1. hcp Y (space group No. 194), +2.4% (0001) biaxial strain: GGA-PBE volume per atom 34.1 Å3/atom [measured: unstrained Y (P63/mmc): volume = 33.01 Å³/atom (diffraction)]
2. orthorhombic TlCrSi2O6 (space group No. 21): PBE+U volume per atom 16.0 Å3/atom